Simulation summary

Ga6P3As2Sb (P3m1) by DFT (r2SCAN) -> formation energy -0.4 eV/atom
ordered Cd0.75Zn0.25Te (Amm2) by PET-OMAD-S+D3(BJ) (machine-learned potential) -> formation energy -0.3 eV/atom
SnGeSi8C10 (P1) by DFT (PBE) -> density 3.988 g/cm³, mean distance to the nearest neighbour 1.906 Å, lattice constant a 5.474 Å, lattice constant b 6.319 Å, lattice constant c 7.069 Å, mean distance from Sn to its 4 nearest neighbours 2.125 Å
Al2PAs (P3m1), neutral As vacancy, 36-atom cell, from the pure elements by revPBE+D3 (remark: doubtful: it includes the strain energy of another functional's geometry) -> formation energy 4.3 eV
Ti2GeO6 (C2) by DFT (PBEsol) (remark: doubtful) -> electron effective mass 1.84 m_e
3R-MoS2 (R3m), sheet, 2 layers by PBE0@PBE (remark: doubtful) -> ionization potential 6.0 eV [observed: MoS2 (2H monolayer, P63/mmc): ionisation energy 6.02 eV (monolayer, UPS)]
RhCo(11-20) slab (P-6m2), d_slab = 6.5 Å by DFT (PBEsol) -> density of states within about 0.2 eV of the Fermi level 1.471 states/eV per atom, spin polarisation near the Fermi level -33.04 %, largest spin moment on one atom 1.987 μB
FeCoB2(010) slab (Pmc21), d_slab = 3.9 Å by DFT (PBEsol) -> surface energy 3.3 J/m2
InGaS3 (C2/m) by hybrid DFT (HSE06) -> calculated smallest direct gap 1.935 eV [observed: InGaS3 (P61): band gap 2.73 eV (imaging spectroscopic ellipsometry)]
In4GaAlP6 (P1) by PBE0@PBE -> calculated widest gap near the Fermi level 2.595 eV, calculated gap between filled and empty levels 2.595 eV
PdSn4 (Ccce) by DFT (PBEsol) -> volume 24 Å³/atom [observed: volume 23.55 Å³/atom (diffraction)]
wurtzite ZnO (P63mc), (10-10) surface, 14.0 Å film by PW91 (remark: doubtful: it includes the strain energy of another functional's geometry) -> surface energy 0.9 J/m2